Calculated properties

With RPBE+SOC, we obtain for VN (P-6m2) (on the lattice of TaN) a calculated bandgap of 0.0 eV. In experiments on unstrained VN (NaCl type, Fm-3m), the band gap is 0 eV (a metal, no gap).
Calculations on antifluorite sodium sulphide (P = 1.5 GPa) with GW (G0W0 from PBE) yield a calculated bandgap of 4.4 eV.
With LAK, we obtain for galena (lead(II) sulfide) (Fm-3m) (biaxially strained by +1.5% in the (001) plane) a calculated bandgap of 1.3 eV. Measurements on unstrained PbS (Fm-3m) find a band gap of 0.42 eV (300 K).
With PBE+D3(BJ), we obtain for cubic barium fluoride a calculated bandgap of 6.7 eV. Experiment gives it a band gap of 10.5 eV.
With HSE, we obtain for InGa3P4 (P-4m2) (on the lattice of InGa3As4) a calculated bandgap of 1.2 eV.
With HSEsol, we obtain for antifluorite K2Se (Fm-3m) a calculated bandgap of 3.0 eV.
With GGA-PBEsol, we obtain for cubic boron nitride (-3% [110] uniaxial strain, lateral dimensions fixed) a calculated bandgap of 4.1 eV. Experimentally, unstrained BN (zinc blende, F-43m) has a band gap of 6.1 eV (indirect).
With HSE, we obtain for hexagonal KZnSb (P63/mmc) a calculated bandgap of 1.3 eV.